## Au (Fm-3m)
DFT-PBE results
bulk modulus B: 139 GPa
experiment: bulk modulus 166 GPa (approximate)

## Nb4Co7Cu (P2/m), +1.5% uniaxial strain along [001]
DFT-PBE results
cell length a: 4.726 Å
lattice constant b: 4.772 Å
unit-cell parameter c: 6.847 Å
ρ: 9.117 g/cm^3
avg. NN distance rNN: 2.492 Å
smallest first-neighbour distance of niobium: 2.748 Å

## Ba2ZnSb2 (Ibam), ε_biax = +1% in the (001) plane
DFT-PBE results
mean atomic volume: 37 Å³/atom
experiment: unstrained Ba2ZnSb2 (Ibam): volume 35.37 Å³/atom (200 K, diffraction)

## ordered Hg0.25Zn0.75Se0.5Te0.5 (Pmm2), under uniaxial strain of +1.5% in the [100] direction
DFT-PBEsol results
distance from Zn to its farthest first-shell neighbor: 2.617 Å
⟨ε⊥⟩: -0.472 %